First-principles data

[PBEsol] Sr3ZnO [Pm-3m, No. 221]: wavenumber of the lowest-lying optical phonon at the Brillouin zone centre (negative if imaginary) = 70.51 1/cm
[PBEsol] MoW3 [Immm, No. 71], -1% biaxial strain in the (010) plane: DOS within ~0.2 eV of E_F = 0.490 states/eV per atom, mean Fermi speed = 7.411 10⁵ m/s, E_strain = 5.418 meV atom⁻¹, direction-averaged in-plane stress σ_ip (positive for tension) = -5.718 GPa
[r2SCAN] Cs2SF4Cl2 [I4/m, No. 87], on the lattice of Cs2SeF4Cl2: wavenumber of the lowest-lying optical phonon at the Brillouin zone centre (negative if imaginary) = 14.90 1/cm, orientationally averaged electronic relative permittivity ε_r,∞ = 2.379, long-wavelength index of refraction (isotropic average) = 1.542, optical birefringence (extraordinary minus ordinary) = 0.202
[r2SCAN] LaZnPO [R-3m, No. 166], -1.5% uniaxial strain along [11-20]: E_strain = 1.961 meV atom⁻¹, uniaxial stress (tension positive) = -2.272 GPa
[HSE12s] Sr2STe [R3m, No. 160]: computed lowest direct band-gap energy E_dir = 2.954 eV
[HSE06+D3(BJ)] HfPtSe3Te [P3m1, No. 156], +1.5% biaxial strain in the (0001) plane: E_strain = 5.131 meV atom⁻¹, direction-averaged in-plane stress σ_ip (positive for tension) = 2.347 GPa
[PET-OMat-S (machine-learned potential)] Nb3AlC2 [P63/mmc]: V/N = 13.7 Å^3/atom
[PBEsol] HfTi3Ga4Sb4 [I4mm, No. 107] (remark: without LO-TO splitting): highest-frequency Γ mode without LO–TO splitting = 257 1/cm
[PBEsol] wolframite-type scandium tantalate [P2/c, No. 13]: V/N = 11.5 Å^3/atom
[evGW0@r2SCAN] CdMg2S2Se [R3m, No. 160], at 4 GPa: computed energy band gap = 3.30 eV
[HSEsol] Cu2InGaTe4 [I-4], at 8 GPa: computed lowest direct band-gap energy E_dir = 1.721 eV; vs observed: Cu2InGaTe4 (alloy, I-42d): band gap 1.27 eV (film, optical absorption)
[HSE06] ZrPt8 [I4/mmm, No. 139], on the lattice of WPt8: DOS within ~0.2 eV of E_F = 0.682 states/eV per atom
[rev-vdW-DF2] InGaS2 [Cm, No. 8] (remark: without LO-TO splitting): highest-frequency Γ mode without LO–TO splitting = 314 1/cm
[PBEsol] Zn3Ga2Se6 [R3, No. 146], +1% uniaxial strain along [0001]: E_strain = 0.687 meV atom⁻¹, uniaxial stress (tension positive) = 0.941 GPa
[WC] Pt [Fm-3m], +3% uniaxial strain along [111], other dimensions held: ab-plane ρ × λ = 3.468 10⁻¹⁶ Ω m², ρ_0λ along c = 3.918 10⁻¹⁶ Ω m²
[r2SCAN] Rb2Cu2HfS4 [C222, No. 21]: wavenumber of the lowest-lying optical phonon at the Brillouin zone centre (negative if imaginary) = 52.35 1/cm
[r2SCAN] Cs2KMoBrF5 [I4mm]: V/N = 23.7 Å^3/atom
[r2SCAN+SOC] In2SeBr2Cl2 [Fmmm]: E_form = -0.61 eV/atom
[PBEsol] H4SnNBr3 [R3, No. 146] (remark: doubtful: two programs disagree under PBEsol): ε(0) = 17.2
[RS-DDH] SrBi2O6 [P-31m, No. 162]: computed energy band gap = 3.24 eV; vs observed: band gap 1.93 eV (PbSb2O6 type)
[PET-OMat-S+D3(BJ) (machine-learned potential)] CuCoS2 [P21/m, No. 11]: E_form = -0.38 eV/atom
[r2SCAN] Zr3TiBi2As2 [P3m1, No. 156], on the lattice of Zr3TiBi2P2 (remark: without LO-TO splitting): highest-frequency Γ mode without LO–TO splitting = 294 1/cm
[HISS+SOC] In2GaAlAs4 [Amm2, No. 38], on the lattice of In2GaAlSb4 (remark: doubtful: the gap is so narrow that the bands may be crossed or inverted): computed energy band gap = 0.11 eV
[PBEsol] ScRhAg2 [I4/mmm, No. 139]: c13 = 99.21 GPa, c33 = 187.7 GPa, c44 = 69.84 GPa, directionally averaged bare plasma frequency = 4.106 eV, bare in-plane plasma frequency ω_p,ab = 3.643 eV, Drude ħω_p (c-axis component) = 4.902 eV